formula & symmetry & system & theory & remark & result & experiment \\
\hline
NbNiAl2(100) & No. 119 & film 7.5 angstroms in thickness & r2SCAN & - & electronic DOS in a window of about ±0.2 eV centered on the Fermi energy 0.826 states/eV per atom & - \\
TiTaNb2N4 & No. 156 & neutral vacant Ta site, 32-atom supercell, referenced to the pure elements & MACE-MPA-0 (machine-learned potential) & - & formation energy E_f 2.50 eV & - \\
ordered Zn0.25Cd0.75SeO3 & No. 2 & - & SevenNet-0 (machine-learned potential) & - & volume 13.8 Å³/atom & - \\
hcp nickel(0001) & - & film 6.1 angstroms in thickness & PBE & - & work function 5.11 eV & Ni (Fm-3m): work function 5.15 eV (clean metal electrode) \\
ordered BiIn0.5Ga0.5O3 & No. 146 & - & SevenNet-0 (machine-learned potential) & - & volume 14.2 Å³/atom & - \\
GaAlO3 & No. 160 & - & HSE06 & - & calculated band-gap energy 3.60 eV & GaAlO3 (alloy, R-3c): band gap 6.45 eV (film, XPS energy-loss onset) \\
TiSn3S7Se & - & atomically thin sheet & revPBE & - & electron affinity χ 5.80 eV & - \\
CsMnP & P4/nmm & (100) surface, 7.6 Å film & PBEsol & - & electronic DOS in a window of about ±0.2 eV centered on the Fermi energy 0.708 states/eV per atom; spin polarisation in the vicinity of the Fermi level -38.40 %; largest single-site spin moment (m_max) 2.605 Bohr magnetons & - \\
RuMo2IrSi8 & No. 65 & - & r2SCAN & doubtful: it includes the strain energy of another functional's geometry & mixing energy relative to RuMo3Si8 and RuIr3Si8 in the Cmmm structure 29.18 meV/atom & - \\
AuCuSn2 & No. 58 & - & optB88-vdW & doubtful: it includes the strain energy of another functional's geometry & formation energy from the elements -0.10 eV/atom & - \\
GeBi2Sb2Te7 & No. 156 & neutral vacant Bi site (site 1 of 2), simulation box of 48 atoms & r2SCAN+rVV10 & doubtful & cell spin magnetic moment 1.081 Bohr magnetons & - \\
iron & - & (001) slab, thickness ≈ 13 Å, Mo substituted for the outermost Fe & PBEsol & - & electronic DOS in a window of about ±0.2 eV centered on the Fermi energy 1.030 states/eV per atom; spin polarisation in the vicinity of the Fermi level 20.64 %; largest single-site spin moment (m_max) 2.408 Bohr magnetons & - \\
HfO2 & P42/nmc & F substituting for O, under -3% of biaxial strain in the (001) plane, 12.5% F & HSE06 & doubtful: the moment doesn't fit the electron count, so bands are partly filled on this k-mesh & calculated largest gap near EF 4.578 eV; calculated E_gap (HOMO-LUMO) 0.000 eV; cell spin magnetic moment 0.853 Bohr magnetons; largest single-site spin moment (m_max) 0.204 Bohr magnetons & undoped HfO2 (phase not stated): band gap 5.6 eV \\
AuGa(001) & No. 62 & film 16.1 angstroms in thickness & optB88-vdW & - & work function 4.42 eV & - \\
alpha-ZrSi & Pnma & (100) surface, 6.9 Å film & PBEsol & - & E_surf 2.56 J/m2 & - \\
Zr3CN & No. 161 & - & PET-MAD-S 1.6 (machine-learned potential) & - & formation energy from the elements -1.27 eV/atom & - \\
SnS & Pnma & (010) surface, 10.0 Å film & LDA & - & electron affinity χ 4.43 eV & SnS (Pnma): electron affinity 3.65 eV (single crystal, 300 K, XPS and IPES) \\
TaNb2CN2(010) & No. 44 & film 6.6 angstroms in thickness & PBEsol & - & average nearest-neighbor distance 2.125 Å; geometric slab thickness excluding atomic radii 4.696 Å; min. internuclear distance 2.022 Å & - \\
Au2Ag & No. 71 & neutral vacant Au site, supercell of 27 atoms, under silver-rich conditions & SevenNet-0 (machine-learned potential) & - & formation energy E_f 0.46 eV & - \\
ordered BiSbSe0.5Te2.5 & - & Sn at the Sb position in a sheet, 1 out of 4 & PBEsol & doubtful: the moment doesn't fit the electron count, so bands are partly filled on this k-mesh & cell spin magnetic moment 0.716 Bohr magnetons; largest single-site spin moment (m_max) 0.082 Bohr magnetons & - \\
β-NaFeO2-type lithium indium diselenide(010) & - & film 4.3 angstroms in thickness & PBE+D3 & - & calculated band-gap energy 2.21 eV & bulk LiInSe2 (Pna21): band gap 2.83 eV (300 K, UV-vis-NIR transmission) \\
ordered ZnS0.6Se0.4(11-20) & No. 160 & film 5.9 angstroms in thickness & PBE & - & E_surf 0.36 J/m2 & - \\
Pb5Ge3Se8 & - & atomically thin sheet & r2SCAN & - & electron band mass 0.76 mₑ & - \\
MgZnO2 & Cm & Li substituting for Mg, under -2% of biaxial strain in the (10-10) plane, 25% Li & LDA & doubtful & cell spin magnetic moment 0.000 Bohr magnetons; largest single-site spin moment (m_max) 0.000 Bohr magnetons & - \\
Ti2Co4AgAl(100) & No. 65 & film 12.1 angstroms in thickness & PBEsol & - & E_surf 2.51 J/m2 & - \\
ordered Mg0.75Zn0.25O(11-20) & No. 166 & film 6.0 angstroms in thickness & r2SCAN & - & VBM depth below vacuum 4.95 eV & - \\
ScVC2 & R-3m & - & r2SCAN & - & electronic DOS in a window of about ±0.4 eV centered on the Fermi energy 0.222 states/eV per atom & - \\
rock-salt AgCl & Fm-3m & Ni substituting for Ag, 1 in 16 & optB88-vdW & doubtful: it includes the strain energy of another functional's geometry & energy of substitution 1.37 eV & - \\
ordered RbCl0.5Br0.5 & No. 123 & - & PBE & - & unit-cell edge length a 4.098 Å; lattice constant c 8.203 Å; crystal density 3.451 g/cc; average nearest-neighbor distance 3.531 Å; min. internuclear distance 3.511 Å & - \\
CoWMo2Si8 & No. 71 & - & MACE-MPA-0 (machine-learned potential) & - & Hill-averaged shear modulus GH 127.3 GPa; modulus of elasticity (Hill average) 321.6 GPa; maximum zone-centre phonon frequency ω_max of the modelled cell 397.6 cm^-1 & - \\
ordered Mg0.5Hg0.5Se0.5Te0.5 & No. 160 & - & LDA & - & calculated largest gap near EF 0.313 eV; calculated E_gap (HOMO-LUMO) 0.313 eV & - \\
Li3AgCl3Br & No. 107 & - & MACE-MPA-0+D3(BJ) (machine-learned potential) & doubtful: it relaxed to a cell whose proportions differ from the given one's by over 8% & volume 19.0 Å³/atom & - \\